Crystal; Symmetry; Case; Method; Remark; Highest optical phonon frequency at Γ [cm-1]; observed
Y-Cu-In compound YCuIn5; No. 123; -; HSE06; without LO-TO splitting; 168; -
Hf-Zr-Co-Ni compound HfZrCoNi; No. 38; under biaxial strain of +1% in the (001) plane; PET-OMat-S (machine-learned potential); without LO-TO splitting; 210; -
Pt-Ag compound PtAg3; No. 221; under biaxial strain of -1% in the (111) plane; PBEsol; without LO-TO splitting; 195; -
InBiSb2Se6; No. 160; -; r2SCAN+D3(BJ); without LO-TO splitting; 206; -
Ti-Ta-Cr-Mo compound Ti4Ta4CrMo; No. 2; under biaxial strain of -1.2% in the (001) plane; PET-MAD-S 1.6 (machine-learned potential); without LO-TO splitting; 262; -
Cu4Hg2SiGeS8; Pm; -; r2SCAN; without LO-TO splitting; 501; -
WTaSe3Te; No. 156; +1.5% shear deformation between [0001] and [1-100]; r2SCAN+D3(BJ); without LO-TO splitting; 294; -
molybdenum gallium carbide Mo2GaC; No. 187; -; PBEsol; without LO-TO splitting; 671; -
ordered Cs1.5Li1.5P; No. 166; -; PBEsol; without LO-TO splitting; 522; -
strontium calcium phosphide SrCa2P2; No. 164; -; PET-OMAD-S+D3(BJ) (machine-learned potential); without LO-TO splitting; 278; -
ordered Mg0.875Zn0.125; No. 225; -; SOGGA; without LO-TO splitting; 283; -
chromium indium gallium oxide Cr2InGaO6; No. 6; in the unit cell of Mo2InGaO6; PBEsol; "doubtful: the cells may differ in a second way, such as a distortion that only some of them made, so their differences needn't come from the stated change; without LO-TO splitting"; 665; -
Cd2Zn3Se4Te; Imm2; on the lattice of Mg2Zn3Se4Te; PBEsol; without LO-TO splitting; 224; -
WSi3C4; No. 38; -4.5% (001) biaxial strain, out-of-plane dimension fixed; MACE-MPA-0 (machine-learned potential); without LO-TO splitting; 800; -
potassium yttrium bismuth oxide KY2BiO6; No. 146; at p = 8 GPa; r2SCAN+D3(BJ); without LO-TO splitting; 676; -
scheelite-type LuVO4; I41/a; -; PBEsol; without LO-TO splitting; 825; highest zone-centre phonon = 830 cm⁻¹ (Raman)
NiAlCu2; I-4m2; -; HSE06; without LO-TO splitting; 297; -
barium mercury phosphide Ba2HgP2; No. 139; -; PET-OMat-S (machine-learned potential); without LO-TO splitting; 322; -
Cu2SrGeSi; No. 107; -; PBEsol; without LO-TO splitting; 298; -
titanium monoselenide (TiSe); No. 194; uniaxial [0001] strain of +0.5%; PBEsol; without LO-TO splitting; 271; -
rocksalt indium phosphide; -; -; r2SCAN; without LO-TO splitting; 158; InP (zinc blende (B3), F-43m): highest zone-centre phonon = 306.9 cm⁻¹ (confocal micro-Raman)
ordered HgSe0.75Te0.25; No. 160; in the unit cell of Cd4Se3Te; PET-OMat-S (machine-learned potential); without LO-TO splitting; 167; -
Nb-Al compound NbAl2; No. 191; -; PET-OMat-S (machine-learned potential); without LO-TO splitting; 377; -
3R-indium monoselenide; -; +1.5% shear deformation between [1-100] and [0001]; r2SCAN+D3(BJ); without LO-TO splitting; 228; unstrained InSe (γ (3R), R3m): highest zone-centre phonon = 225 cm⁻¹ (single crystal, A1 nonpolar mode, Raman scattering)
beryllium cadmium zinc sulfide Be2CdZn2S5; No. 160; in the unit cell of Be2CdZn2Se5; r2SCAN; without LO-TO splitting; 552; -
Hg3MgS2Te2; No. 160; under biaxial strain of -1% in the (0001) plane; r2SCAN; without LO-TO splitting; 281; -
copper indium gallium oxide Cu2InGaO4; No. 58; -; PBEsol; without LO-TO splitting; 728; -
SrB2SiO6; No. 148; -; r2SCAN; without LO-TO splitting; 1266; -
Zr4Si2CN; No. 164; in the unit cell of Ti4Si2CN; HSE06; without LO-TO splitting; 744; -
yttrium gold oxide YAuO2; No. 166; -; LDA; without LO-TO splitting; 677; -
copper tin sulfide CuSnS3; No. 148; uniaxial [0001] strain of -2.25%; rVV10; without LO-TO splitting; 320; -
cobalt platinum oxide CoPt3O6; No. 65; at p = 4 GPa; SevenNet-0 (machine-learned potential); "not the ground state; without LO-TO splitting"; 701; -